With PBE+D3(BJ), we obtain for NbS8W3 (P-6m2) (-1.5% biaxial strain in the (0001) plane) an out-of-plane strain ε⊥ for the (0001) orientation of 0.446 %.

Calculations on GeO8Si3 (Immm) (+1.5% biaxial strain in the (010) plane) with PBEsol yield a lowest zone-centre optic mode frequency (negative when imaginary) of 207.2 cm-1.

With rev-vdW-DF2, we obtain for BInN2 (Cm) (at 12 GPa) an average volume per atom of 10 A^3/atom.

Calculations on CdHgTe2 (P-4m2) (at 2 GPa) with Stillinger-Weber (force field) (remark: without LO-TO splitting) yield a highest-frequency Γ mode without LO–TO splitting of 202 cm-1.

Calculations on cubic perovskite CaNbO3 (on the lattice of SrNbO3) with PBE yield a calculated electronic band gap of 0.0 eV.

With PBE, we obtain for Ge2Ni10Pr (P4/nmm) a ΔEf of -0.3 eV atom⁻¹.

With PBE, we obtain for Na3O4V (I-42m) (remark: doubtful) a directionally averaged hole effective mass (harmonic mean) of 7.029 m_e.

Calculations on GaMgO4Sc (R3m) (+3% biaxial strain in the (10-10) plane) with PBE yield a strain energy per atom of 14.29 meV atom⁻¹ and a direction-averaged in-plane stress σip (positive for tension) of 6.640 GPa.

Calculations on HfO8Zr3 (P-4m2) with PBE yield a cell length a of 3.610 Å, a length of lattice vector c of 10.51 Å, a crystallographic density Dx of 7.034 g cm⁻³, a mean NN distance of 2.074 Å, a min. Hf–1NN distance of 2.074 Å and a longest center-to-vertex distance in the Hf coordination polyhedron of 2.074 Å.

In the lab, Sn (I4/mmm) shows a volume of 29.51 Å³/atom (diffraction). With PBEsol, we obtain for bct Sn (I4/mmm) an average volume per atom of 26 A^3/atom.

In the lab, unstrained Ba2TiOF6 (Cc) shows a volume of 15.49 Å³/atom (diffraction). Calculations on Ba2TiOF6 (Cc) (-3% uniaxial strain along [010]) with PBEsol yield an average volume per atom of 15 A^3/atom.

Calculations on MgNa2Se2 (Ibam) (-1.2% uniaxial strain along [001]) with PBEsol yield an average volume per atom of 25 A^3/atom.